{"formula": "CSi3", "sg": "R3m", "case": "(11-20) surface, 8.5 Å film", "xc": "PBE", "remark": "doubtful: it includes the strain energy of another functional's geometry", "surface formation energy [J/m2]": 0.82}
{"formula": "Al3NP2", "sg": "C222", "case": "neutral Cu interstitial, 24-atom cell", "xc": "PBEsol", "calculated HOMO-LUMO energy gap ΔE_HL [eV]": 0.000}
{"formula": "SrFI", "sg": "P4/nmm, #129", "case": "nanosheet, number of layers: 1", "xc": "HSE06", "ionization potential [eV]": 7.43}
{"formula": "Cu₂Mg", "sg": "Fd-3m, #227", "xc": "PET-OMat-S (machine-learned potential)", "formation energy per atom [eV atom⁻¹]": -0.14, "experimental value": "formation enthalpy -33.9 kJ/mol, or -0.117 eV/atom (Cu2Mg type (C15), 298 K)"}
{"formula": "FeCoNi", "sg": "P3m1", "xc": "EAM (force field)", "G_Hill [GPa]": 55.36, "VRH Young's modulus [GPa]": 148.5, "elastic stiffness constant C11 [GPa]": 273.5, "elastic stiffness constant C12 [GPa]": 114.4, "elastic stiffness constant C13 [GPa]": 82.28, "elastic stiffness constant C33 [GPa]": 297.8, "experimental value": "FeCoNi (alloy, Fm-3m): shear modulus 65 GPa (isotropic average from single-crystal sound velocities); FeCoNi (fcc, Fm-3m): Young's modulus 162.3 GPa (tensile test)"}
{"formula": "MgHgCd2Te4", "sg": "I-4", "xc": "PBEsol", "density ρ [g cm⁻³]": 5.856, "average nearest-neighbor distance ⟨d_NN⟩ [Å]": 2.797, "a [Å]": 6.484, "lattice parameter c [Å]": 12.95, "average distance from Mg to its 4 nearest neighbors [Å]": 2.787, "average distance from Hg to its 4 nearest neighbors [Å]": 2.820}
{"formula": "SnPb₄Se₃Te₂", "sg": "R3m, #160", "case": "(11-20) surface plane, 6.7 Å thick layer", "xc": "MACE-MPA-0 (machine-learned potential)", "surface formation energy [J/m2]": 0.33}
{"formula": "Ni₃CoSi₈", "sg": "Pm-3m, #221", "case": "neutral Si vacancy defect, 24-site supercell", "xc": "PBE", "N(E) within ~0.4 eV of E_F [states/eV per atom]": 0.278}
{"formula": "In3Ga2AlAs6", "sg": "P3m1", "case": "Sn substituting for As (site 6 of 6), 1 in 18", "xc": "LDA", "remark": "doubtful: it includes the strain energy of another functional's geometry", "ΔE_sub [eV]": 1.63}
{"formula": "Cd₃Ca", "case": "thin film exposing the (111) face, roughly 13 angstroms thick", "xc": "revPBE", "E_vac − E_F [eV]": 3.20}
{"formula": "BiSb₃Se₄Te₂", "sg": "Pm, #6", "case": "nanosheet, 2-layer-thick film", "xc": "PBE+D3(BJ)", "average nearest-neighbor distance ⟨d_NN⟩ [Å]": 2.848, "z_max − z_min of the atomic positions [Å]": 16.84, "mean interlayer distance [Å]": 9.628}
{"formula": "cinnabar-type HgTe", "case": "(10-10) surface plane, 17.8 Å thick layer", "xc": "WC", "calculated electronic band gap [eV]": 0.91, "experimental value": "bulk HgTe (zincblende, F-43m): band gap 0.0 eV (298 K, zero-gap, direct)"}